When IrNiCoCu (P3m1) is calculated with SevenNet-l3i5 (machine-learned potential), the formation energy is 0.06 eV per atom.
When Ba3SrO4 (Amm2) is calculated with rSCAN, the harmonic average of the effective mass of holes over crystal directions is 2.068 m_0.
We ran DFT (PBEsol) on VPdCoNi (Pmmm) and found that its bulk modulus K is 244 GPa.
When NbMoB (Cmcm) is calculated with DFT (r2SCAN), the electronic DOS in a window of about ±0.2 eV centered on the Fermi energy is 0.379 states/eV per atom.
In the lab, unstrained TaNi3 (Pmmn) shows a volume of 12.34 Å³/atom (diffraction). When TaNi3 (Pmmn) (-1.5% biaxial strain in the (001) plane) is calculated with EAM (force field), the mean atomic volume is 11.8 Å^3/atom.
We ran WC on ZrWMn₄ (F4̄3m) and found that its electronic DOS in a window of about ±0.2 eV centered on the Fermi energy is 1.693 states/eV per atom.
Experimentally, SnS2 (P-3m1) has a band gap of 2.1 eV (n-type). When berndtite (tin(IV) sulfide) (P3̄m1) (+3.6% shear, axes [11̄00] and [112̄0]) is calculated with r2SCAN0, the calculated energy gap is 3.12 eV.
When Sc₄P₂Se₃ (C2/m) is calculated with hybrid DFT (HSE06), the calculated energy gap is 1.13 eV.
When Sr4Hf3O10 (I4/mmm) is calculated with DFT (PBEsol), the formation energy is -3.40 eV per atom.
When Cu₂CdGeS₂Te₂ (Fmm2) (ε_[001] = -0.75%, uniaxial) is calculated with PET-MAD-S 1.6+D3(BJ) (machine-learned potential), the mean atomic volume is 23.5 Å^3/atom.
We ran PET-OMat-S+D3(BJ) (machine-learned potential) on NaTaI₆ (C2/m) and found that its mean atomic volume is 37.8 Å^3/atom.
When Sc₄PtNi₂Ga (R3̄m) is calculated with PBEsol+DMFT, the largest persistent d-electron local moment in the paramagnet is 0.114 Bohr magnetons, the maximum equal-time d-shell moment is 1.017 Bohr magnetons and the quasiparticle mass enhancement is 1.171.